DFT results

| compound | symmetry | system | experimental value | theory | remark | volume per atom [Å³/atom] |
|---|---|---|---|---|---|---|
| Na2CuPS4 | I-4, #82 | - | - | LDA | doubtful: it relaxed to a cell whose proportions differ from the given one's by over 8% | 19.5 |
| intermetallic InAl | Pmmn, #59 | - | - | PET-MAD-S 1.6 (machine-learned potential) | - | 22.5 |
| Ba4TeO3 | Pm-3m, #221 | - | - | OFR2 | - | 27.9 |
| 1T-SnS2 | - | - | - | rev-vdW-DF2 | - | 23.1 |
| In2GaAlP4 (indium gallium aluminum phosphide) | P3m1, #156 | at p = 8 GPa | - | r2SCAN+rVV10 | - | 20.9 |
| intermetallic Ag4Sn | C2/m, #12 | - | - | PBEsol | - | 17.8 |
| CaAu3Si (calcium gold silicide) | I4mm, #107 | - | - | PBEsol | - | 19.7 |
| Au2N2C2SO | Pm | - | - | PET-OMat-S+D3(BJ) (machine-learned potential) | - | 17.8 |
| MgHgGe2As4 | I-4, #82 | - | - | HSE06 | - | 25.0 |
| FeS (iron sulfide) | P4/nmm, #129 | uniaxially strained by -1% along [100] | unstrained FeS (P4/nmm): volume 16.98 Å³/atom (diffraction) | r2SCAN+D3(BJ) | - | 15.7 |
| intermetallic Hf2Pt2ZnHg | C2/m, #12 | biaxially strained by -0.8% in the (001) plane | - | r²SCAN | - | 17.7 |
| ZnTiF6 | Fm-3m | - | - | HISS | - | 14.6 |
| BeZnS2 (beryllium zinc sulfide) | R3m, #160 | biaxially strained by +1.6% in the (0001) plane | - | MACE-MPA-0 (machine-learned potential) | - | 17.8 |
| WC-type MoN | - | - | MoN (P63mc): volume 10.01 Å³/atom (diffraction) | r²SCAN | - | 10.1 |
| Sn2Ge3SiN8 | R3m, #160 | uniaxially strained by +1.5% along [0001] | - | PBEsol | - | 10.9 |
| BaCaBeSb2 | Cmc21 | at 1.5 GPa | - | HSE06 | - | 28.9 |
| BaRuIrGe2 (barium ruthenium iridium germanide) | I-4m2, #119 | - | - | revTPSS | - | 20.3 |
| YLuV2O8 (yttrium lutetium vanadium oxide) | I-4m2, #119 | - | - | r2SCAN+D3(BJ)-ATM | - | 12.9 |
| RbKAu2C4 (rubidium potassium gold carbide) | P-4m2, #115 | - | - | TPSS | - | 27.7 |
| Cd2Sn3O8 (cadmium tin oxide) | C2/m, #12 | - | - | PBEsol | - | 13.6 |
| PbSnSSe | P2/m, #10 | - | - | r²SCAN | - | 27.0 |
| Pd6GeSi2 | P-62m, #189 | - | - | HSE06 | - | 14.3 |
| MgTiAu4 | Cmmm | - | - | r²SCAN | - | 17.0 |
| intermetallic TiIr2Zn | P4/mmm, #123 | - | - | PET-OMAD-S (machine-learned potential) | - | 13.9 |
| CdSb2 (cadmium antimonide) | I4122, #98 | - | - | r²SCAN | - | 32.1 |
| Rb2ZnO2 (rubidium zinc oxide) | I4/mmm, #139 | - | Rb2ZnO2 (P21/c): volume 21.15 Å³/atom (diffraction) | r²SCAN | - | 23.1 |
| GaAlNP | R3m, #160 | at p = 6 GPa | - | WC | - | 14.7 |
| intermetallic Ca2CuIn | P4/mmm, #123 | - | - | PET-OMat-S (machine-learned potential) | - | 25.5 |
| Mg5NbO6 (magnesium niobium oxide) | C2/m, #12 | - | - | SevenNet-l3i5 (machine-learned potential) | - | 10.1 |
| In2NP | P3m1 | at 1 GPa | - | r2SCAN+D4 | - | 19.9 |
| InAl3N3As | R3m, #160 | biaxially strained by +0.75% in the (0001) plane | - | PBEsol | - | 14.3 |
| Si5C3 | R3m, #160 | uniaxially strained by +1% along [0001] | - | MACE-MPA-0 (machine-learned potential) | - | 12.3 |